DFT results

compound	symmetry	system	method	remark	result	measured
BaLaTi₂N₅	P4/mmm	-	DFT (PBEsol)	-	electronic density of states near the Fermi level (within about 0.2 eV) 0.606 states/eV per atom; Voigt–Reuss–Hill shear modulus 68.27 GPa; Young's modulus (Voigt–Reuss–Hill average) 179.2 GPa; elastic stiffness constant C11 274.6 GPa; elastic stiffness constant C12 136.5 GPa; elastic stiffness constant C13 97.94 GPa	-
titanium orthosilicate	Cmmm	keeping the GeSiO₄ lattice	GW (G₀W₀@HSE06)	-	calculated energy band gap 3.43 eV	-
Cs₃RbO₂	P4̄m2	-	HSE06 hybrid DFT	-	volume per atom 29.8 Å^3/atom	-
Cr₅Re₂	I4/mmm	-	r2SCAN meta-GGA	-	volume per atom 12.3 Å^3/atom	-
CsDyO2	R-3m	-	DFT (PBEsol)	doubtful: the average over energy may be far from the value at the Fermi level itself, and can even change the other way	electronic density of states near the Fermi level (within about 0.2 eV) 1.281 states/eV per atom	-
MgCdHg₂Te₄	I4̄2m	-	r2SCAN meta-GGA	-	minimum optical phonon frequency ω_min at the Γ point (imaginary modes negative) 22.08 cm^-1	-
Au₅Sn	R32	-	OFR2	-	calculated energy band gap 0.00 eV	band gap 0 eV (a metal, no gap)
tetragonal strontium stannate	-	P = 3 GPa	HSE06 hybrid DFT	-	calculated energy band gap 3.75 eV	SrSnO3 (Pnma) at ambient pressure: band gap 3.93 eV
Fe₆Co₂Pt₃Ni	Amm2	(100) in-plane biaxial strain of +2.25%	EAM (force field)	-	volume per atom 11.9 Å^3/atom	-
CH₄N₂Se	Pmc2₁	-	r2SCAN+D3(BJ)	-	volume per atom 11.6 Å^3/atom	-
CaYB₂S₆	R3̄	-	BLYP	-	formation energy from the elements -1.27 eV atom⁻¹	-
C₄H₆N₂O₄	P1̄	P = 1 GPa	r2SCAN+D3(BJ)-ATM	-	volume per atom 8.3 Å^3/atom	C4H6N2O4 (P-1) at ambient pressure: volume 9.08 Å³/atom (150 K, diffraction)